NaCl-type TbSe: calculated and measured properties

Lattice constant a. Experiment gives 5.741 Å (NaCl type), 5.74 Å (NaCl type) and 5.744 Å (NaCl type, 298 K). Calculations give 5.74 Å with PBEsol.

Volume. In the lab it is 23.65 Å³/atom (diffraction). Calculations give 23.75 Å³/atom with r²SCAN+rVV10, 23.63 Å³/atom with PBEsol, 24.64 Å³/atom with TPSS, 23.95 Å³/atom with r2SCAN and 24.17 Å³/atom with MACE-MPA-0 (machine-learned potential).